First-principles data

GFN1-xTB (tight binding) predicts that rock-salt GaAs (Fm-3m) has a longitudinal speed of sound in a polycrystal of 3.957 km/s, a transverse speed of sound in a polycrystal of 1.842 km/s and an elastic Debye temperature of 228.9 K. Experiment gives GaAs (F-43m) a longitudinal speed of sound of 5.09 km/s (298 K) and a transverse speed of sound of 3.35 km/s (single crystal, 300 K, piezoelectrically active shear mode). Experiment gives GaAs (zincblende, F-43m) a Debye temperature of 345 K (0 K, from elastic constants).
PBE gives cubic BaF2 (Fm-3m) (-0.8% uniaxial strain along [111]) an energy relative to the unstrained cell of 0.257 meV/atom and a uniaxial stress, positive in tension of -0.493 GPa.
vdW-DF-cx gives h-BN (P63/mmc) a computed smallest direct gap of 3.500 eV. In experiments on BN (hexagonal (layered), P63/mmc), the smallest direct gap is 6.42 eV (film, 300 K, photocurrent excitation spectroscopy).
PBE predicts that Ti3VO8 (Cm) (-1.5% biaxial strain in the (001) plane, other dimensions held) has a magnetic moment of 0.08 μB/atom.
AM05 gives Ag2GePbTe4 (Ama2) (biaxial ε_∥ = -1.6%, (001) plane) a computed smallest direct gap of 0.464 eV.
PBEsol predicts that As2GaO8Sc (P-4) has a density of 2.963 g/cm³, a lattice constant a of 5.289 Å and a lattice constant c of 7.862 Å.
PBEsol predicts that YNbO4 (Cmmm) (at 3 GPa) has a lattice constant a of 6.857 Å, a lattice constant b of 7.034 Å, a lattice constant c of 3.204 Å, a density of 5.281 g/cm³, a mean distance to the nearest neighbour of 2.010 Å and a shortest distance from O to its first shell of neighbours of 1.930 Å. Experiment gives YNbO4 (C2/c) at ambient pressure a density of 5.52 g/cm³.
PET-OMAD-S (machine-learned potential) gives B2 LiMg (P = 1.5 GPa) (remark: without LO-TO splitting) a highest zone-center phonon of 342 cm-1.
PET-OMAD-S (machine-learned potential) gives MgNi4S6 (R-3) (uniaxial [0001] strain of -0.5%) a volume of 14.2 Å³/atom.
PBE gives rock-salt RbBr (Fm-3m) (+1.5% biaxial strain in the (110) plane) a hole mass (harmonic mean over directions) of 1.678 m_e, an energy relative to the unstrained cell of 1.162 meV/atom and a mean in-plane stress, positive in tension of 0.305 GPa.
PW91 predicts that 3R-MoSSe (R3m) has a computed smallest direct gap of 1.624 eV.
GFN1-xTB (tight binding) predicts that Mo2S7SeW2 (P3m1) (P = 2 GPa) (remark: doubtful: it relaxed to a cell whose proportions differ from the given one's by over 8%) has a volume of 17.0 Å³/atom.